Calculated properties

Calculations on hexagonal Au5In (No. 187) with DFT (PBEsol) yield a mean atomic volume of 18 Å³/atom.

With PET-OMat-S (machine-learned potential), we obtain for hexagonal SrNi2Cu3 (No. 191) a mean atomic volume of 15 Å³/atom.

Calculations on cubic Pd4InGa3Sn4 (No. 215) with hybrid DFT (HSE06) yield a mean atomic volume of 21 Å³/atom.

Calculations on hexagonal LuIr (No. 194) (uniaxially strained by -1.2% along [0001]) with N12 yield a mean atomic volume of 21 Å³/atom. As measured, unstrained LuIr (Pm-3m) has a volume of 18.50 Å³/atom (diffraction).

Calculations on rhombohedral AlPd3 (No. 166) with BEEF-vdW yield a mean atomic volume of 15 Å³/atom.

With PET-OMAD-S (machine-learned potential), we obtain for cubic PdCuAl2 (No. 225) a mean atomic volume of 14 Å³/atom.

Calculations on beta-beryllium oxide (uniaxially strained by +2% along [110]) with DFT-LDA yield a mean atomic volume of 7 Å³/atom. Measurements on unstrained BeO (P42/mnm) find a volume of 6.97 Å³/atom (diffraction).

With hybrid DFT (HSE06), we obtain for tetragonal Cu3AgCl4 (No. 121) (-0.8% isotropic strain within the (001) plane) a mean atomic volume of 22 Å³/atom.

With rVV10, we obtain for orthorhombic Ag2HgPbS2Te2 (No. 42) a mean atomic volume of 31 Å³/atom.

Calculations on monoclinic Bi2S2Te (No. 12) (uniaxially strained by +1.5% along [100]) with rVV10 (remark: doubtful: it relaxed to a cell whose proportions differ from the given one's by over 8%) yield a mean atomic volume of 30 Å³/atom.

Calculations on monoclinic ordered Hg0.25Zn0.75S (No. 8) with WC yield a mean atomic volume of 21 Å³/atom.

Calculations on B2In2PAs3 (Cm) with DFT (r2SCAN) yield a mean atomic volume of 20 Å³/atom.

Calculations on trigonal Hf2ZrS3Se3 (No. 156) (at p = 2 GPa) with optB88-vdW yield a mean atomic volume of 23 Å³/atom.

Calculations on HfTiSnO6 (P312) with hybrid DFT (HSE06) yield a mean atomic volume of 11 Å³/atom.

Calculations on tetragonal aluminum antimonide (AlSb) (No. 136) (uniaxially strained by -0.5% along [110]) with DFT-LDA yield a mean atomic volume of 30 Å³/atom. Experiment gives unstrained AlSb (F-43m) a volume of 28.86 Å³/atom (diffraction).

Calculations on chalcopyrite beryllium silicon nitride (No. 122) (-0.75% isotropic strain within the (100) plane) with DFT (PBEsol) yield a mean atomic volume of 8 Å³/atom. As measured, unstrained BeSiN2 (Pna21) has a volume of 8.36 Å³/atom (diffraction).